With DFT-PBE, we obtain for TlAlO2 (space group #227) a mass density of 6.594 g/cm³, an average distance from each atom to its closest neighbor of 2.154 Å, a lattice constant a of 8.096 Å and a mean Tl-site bond distance (CN = 20) of 3.416 Å.
With DFT-PBEsol, we obtain for a sheet of ZrSnSe4 (-0.5% uniaxial strain along a shortest lattice vector) a workfunction of 5.82 eV.
With DFT-PBE, we obtain for SrCoOS (space group #47) (at 4 GPa) a magnetization M of 0.54 Bohr magnetons per atom.
With r2SCAN+D3(BJ), we obtain for NbWMoS6 (space group #8) (+1.5% biaxial strain in the (010) plane) a theoretical band gap Eg of 0.00 eV.
Calculations on Co3Pt2Ni3 (space group #99) with rev-vdW-DF2 yield an atomic volume of 12.0 Å3/atom.
Calculations on 1T-TiSe2 (space group #164) with optB88-vdW yield a density of states within about 0.2 eV of the Fermi energy of 0.247 states/eV per atom and an average Fermi velocity of 3.154 10⁵ m/s.
Calculations on VPd3 (space group #139) (on the lattice of MnPd3) with DFT-PBE yield a magnetization M of 0.26 Bohr magnetons per atom.
Calculations on Ga4AlNAs4 (space group R3m) with GFN1-xTB (tight binding) yield a VRH shear modulus G of 27.85 GPa, a polycrystalline Young's modulus (Hill) of 72.97 GPa, an elastic constant C11 of 106.3 GPa, an elastic constant C12 of 49.34 GPa, an elastic constant C13 of 37.10 GPa and an elastic constant C33 of 116.2 GPa.
Calculations on ordered Sn1.5Ge1.5N4 (space group #44) with PET-OMat-S+D3(BJ) (machine-learned potential) yield an atomic volume of 11.7 Å3/atom.
With revPBE+D3(BJ), we obtain for LuGa2AlSe6 (space group R3) (remark: doubtful: it includes the strain energy of another functional's geometry) a ΔHf of -0.81 eV per atom.
With DFT-PBEsol, we obtain for Pb2ZrTiO6 (space group P4mm) a lattice constant a of 5.628 Å, a c of 4.273 Å, a mass density of 7.967 g/cm³ and an average distance from each atom to its closest neighbor of 2.035 Å.
Calculations on VAl (space group P-6m2) with DFT-PBEsol yield an atomic volume of 14.1 Å3/atom.
Calculations on TaMnGe4 (space group C2/m) (+2.4% uniaxial strain along [010]) with DFT-PBEsol yield a first-shell Mn bond distance (max.) of 2.826 Å and an average transverse strain of -0.668 %.
Calculations on LiAgF2 (space group #31) with DFT-PBEsol yield a ΔHf of -1.89 eV per atom.
With DFT-PBEsol, we obtain for YAl3N4 (space group #166) a mass density of 4.802 g/cm³, an average distance from each atom to its closest neighbor of 2.108 Å, a lattice constant a of 3.024 Å, a c of 29.58 Å and a mean Al-site bond distance (CN = 6) of 2.087 Å.
With DFT-PBEsol, we obtain for Ba2TiSnO6 (space group #25) a lattice constant a of 4.054 Å, a b of 8.068 Å, a c of 4.103 Å, a mass density of 6.648 g/cm³, an average distance from each atom to its closest neighbor of 2.134 Å and a shortest Sn–X distance (X in the first shell) of 2.027 Å.
Calculations on CoNiO4 (space group R-3m) (-4.5% uniaxial strain along [11-20]) with WC yield a theoretical band gap Eg of 0.00 eV.
With PET-MAD-S 1.6 (machine-learned potential), we obtain for ordered Sn0.2Si0.8C (space group #160) a ΔHf of -0.01 eV per atom.
With DFT-r2SCAN, we obtain for rhombohedral CsGeI3 (+1% biaxial strain in the (11-20) plane) an electron effective mass of 0.31 m₀.
Calculations on Pb2TiMnO6 (space group P4/mmm) with PET-OMat-S (machine-learned potential) yield a bulk modulus K of 153 GPa.
Calculations on FeNi3B4 (space group #6) (+3.6% shear strain between [010] and [001]) with DFT-PBE yield a total DOS at the Fermi energy of 0.410 states/eV per atom, a DOS spin polarization near EF of -11.11 % and a largest local magnetic moment (spin contribution) of 0.920 μ_B.
With MS2, we obtain for gamma-MoC (space group #187) (at 12 GPa) a bulk resistivity × MFP, basal plane of 16.00 10⁻¹⁶ Ω m² and a ρλ product along [001] of 19.27 10⁻¹⁶ Ω m².
Calculations on CoCu (space group P3m1) (on the lattice of CoAl) with revTPSS yield a magnetization M of 0.88 Bohr magnetons per atom.
With DFT-r2SCAN, we obtain for a sheet of InSbTe3 (-3% biaxial strain in its plane) a valence band maximum below the vacuum level of 5.00 eV.
With DFT-PBEsol, we obtain for GaAl5N3P3 (space group #8) (+1% biaxial strain in the (001) plane) a first-shell P bond distance (max.) of 2.438 Å and a strain perpendicular to the (001) plane of -0.781 %.
With DFT-PBE, we obtain for InAlN2 (space group P3m1) (+2% uniaxial strain along [0001]) an energy relative to the unstrained structure of 4.454 meV atom⁻¹ and an axial stress under uniaxial loading (tensile positive) of 5.539 GPa.
Calculations on a sheet of Sb2SeTe2 (-0.5% biaxial strain in its plane) with DFT-PBE yield an electron affinity of 4.31 eV.
Calculations on rutile SnO2 (space group P42/mnm) (+2.4% biaxial strain in the (110) plane, other dimensions held) with HSE06@PBE yield a theoretical minimum vertical band gap of 1.774 eV. As measured, SnO2 (P42/mnm) has a band gap of 3.5 eV (n-type electrode).
With DFT-PBEsol, we obtain for Ga3PAs2 (space group P3m1) a Debye temperature from elastic constants of 361.6 K.
Calculations on chalcopyrite MgSiN2 with revPBE+D3 yield a VRH shear modulus G of 99.78 GPa, a polycrystalline Young's modulus (Hill) of 251.6 GPa, an elastic constant C11 of 316.1 GPa, an elastic constant C12 of 83.97 GPa and an elastic constant C13 of 149.8 GPa. Experiment gives MgSiN2 (Pna21) a shear modulus of 113 GPa (powder) and a Young's modulus of 281 GPa (ceramic).
Calculations on MnFe3Pd4 (space group #139) with PET-OMat-S (machine-learned potential) (remark: without LO-TO splitting) yield a highest-frequency Γ mode without LO–TO splitting of 250 cm-1.
Calculations on HgCd2SeTe2 (space group #119) with PET-OMAD-S (machine-learned potential) yield a bulk modulus K of 43 GPa.